DFT results

Q: What does DFT (PBE) give for the Co-Fe compound CoFe (Cmmm, orthorhombic)?
A: The average volume per atom is 11.5 A^3/atom.
When CoFe (Pm-3m) is measured, the volume is 11.66 Å³/atom (diffraction).

Q: What does DFT (PBEsol) give for In3Al3Sb2PAs3 (P31m, trigonal)?
A: The bulk modulus K is 59 GPa.